Compound & Symmetry & Theory & Result & measured \\
\hline
K$_{6}$AgSn$_{2}$ & R$\bar{3}$m & DFT (r2SCAN) & local magnetic moment on Sn 0.10 μ_B & - \\
Sc$_{2}$Se & P6$_{3}$/mmc & DFT (r2SCAN) & local magnetic moment on Sc 0.35 μ_B & - \\
ordered Fe$_{3}$Ga$_{0.5}$Al$_{0.5}$ & P4/mmm & DFT (r2SCAN) & local magnetic moment on Ga -0.16 μ_B; local magnetic moment on Al -0.18 μ_B & - \\
LiVF$_{4}$ & P2/c & r2SCAN+U & local magnetic moment on V 1.50 μ_B & - \\
TlCeS$_{2}$ & R$\bar{3}$m & r2SCAN+rVV10 & local magnetic moment on Ce 0.99 μ_B & - \\
Ba$_{3}$AuAs & C2/m & r2SCAN+rVV10 & local magnetic moment on Au 0.08 μ_B & - \\
Ba$_{3}$Mn$_{2}$MoO$_{9}$ & P$\bar{3}$m1 & r2SCAN+U & local magnetic moment on Mn 3.53 μ_B; local magnetic moment on Mo 0.05 μ_B & - \\
CrMnRhGe & F$\bar{4}$3m & DFT (r2SCAN) & local magnetic moment on Cr -2.72 μ_B; local magnetic moment on Mn 3.80 μ_B; local magnetic moment on Rh 0.40 μ_B; local magnetic moment on Ge 0.11 μ_B & - \\
Gd$_{3}$Al$_{4}$AmO$_{12}$ & Pm & DFT (r2SCAN) & local magnetic moment on Am -5.45 μ_B & - \\
Mg2MnPd6 & P42/mnm & DFT (r2SCAN) & local magnetic moment on Mn 4.05 μ_B & - \\
LiReBr$_{6}$ & C2/m & r2SCAN+rVV10 & local magnetic moment on Re 1.41 μ_B & - \\
Nb$_{6}$CrGa & Pm$\bar{3}$ & DFT (r2SCAN) & local magnetic moment on Nb -0.17 μ_B; local magnetic moment on Cr 2.54 μ_B & - \\
TaNiRuPd & Pmmm & DFT (r2SCAN) & local magnetic moment on Ta -0.07 μ_B; local magnetic moment on Ni 0.43 μ_B; local magnetic moment on Ru 0.23 μ_B; local magnetic moment on Pd 0.10 μ_B & - \\
Ba3MnN4 & Pbca & DFT (r2SCAN) & local magnetic moment on Mn 0.78 μ_B & - \\
TlU(AsO4)2 & P-3m1 & r2SCAN+U & local magnetic moment on U 0.89 μ_B & - \\
spinel MnO$_{2}$ & - & r2SCAN+U & local magnetic moment on Mn 2.70 μ_B; local magnetic moment on O -0.04 μ_B & MnO2 (rutile, P42/mnm): ordered moment = 2.34 μB (for Mn, neutron scattering) \\
Eu$_{2}$IrH$_{6}$ & Fm$\bar{3}$m & DFT (r2SCAN) & local magnetic moment on Eu 6.80 μ_B & - \\
CrNbSe$_{5}$ & P2$_{1}$/m & r2SCAN+rVV10 & local magnetic moment on Cr 2.81 μ_B; local magnetic moment on Nb 0.09 μ_B & - \\
Rb2NpSi3O9 & P63/m & DFT (r2SCAN) & local magnetic moment on Np 2.61 μ_B & - \\
BaFeSi$_{3}$ & I4mm & DFT (r2SCAN) & local magnetic moment on Fe 2.16 μ_B & - \\
IrF$_{4}$ & Cmce & r2SCAN+rVV10 & local magnetic moment on Ir 0.45 μ_B & - \\
LaNi3Pt2 & Cmmm & DFT (r2SCAN) & local magnetic moment on La -0.07 μ_B; local magnetic moment on Pt 0.16 μ_B & - \\
Cs$_{3}$LiCd$_{2}$F$_{9}$ & P$\bar{3}$m1 & DFT (r2SCAN) & local magnetic moment on Cd 0.10 μ_B & - \\
Y$_{2}$Ti$_{2}$Ge$_{2}$N & I4/mmm & DFT (r2SCAN) & local magnetic moment on Y 0.13 μ_B; local magnetic moment on Ti 0.58 μ_B; local magnetic moment on Ge -0.07 μ_B; local magnetic moment on N -0.06 μ_B & - \\
AgGa4Se7 & Pmn21 & r2SCAN+rVV10 & local magnetic moment on Ag 0.03 μ_B & - \\
CuMg2Nb2O8 & C2/c & DFT (r2SCAN) & local magnetic moment on Cu 0.70 μ_B & - \\
KNpTeSe & R3m & r2SCAN+rVV10 & local magnetic moment on Np 3.77 μ_B; local magnetic moment on Te -0.05 μ_B; local magnetic moment on Se -0.04 μ_B & - \\
LiNpF$_{6}$ & Fm$\bar{3}$m & DFT (r2SCAN) & local magnetic moment on Np 1.77 μ_B & - \\
HfTi$_{5}$Pt$_{6}$ & Cmmm & DFT (r2SCAN) & local magnetic moment on Hf -0.15 μ_B & - \\
Ba5In2Ge & I4/mcm & DFT (r2SCAN) & local magnetic moment on In 0.05 μ_B & - \\
KHgPuSe$_{3}$ & Cmcm & r2SCAN+rVV10 & local magnetic moment on Pu 4.87 μ_B & - \\
CoFeO(BO$_{3}$) warwickite & - & r2SCAN+U & local magnetic moment on Co -2.57 μ_B; local magnetic moment on Fe 3.99 μ_B & - \\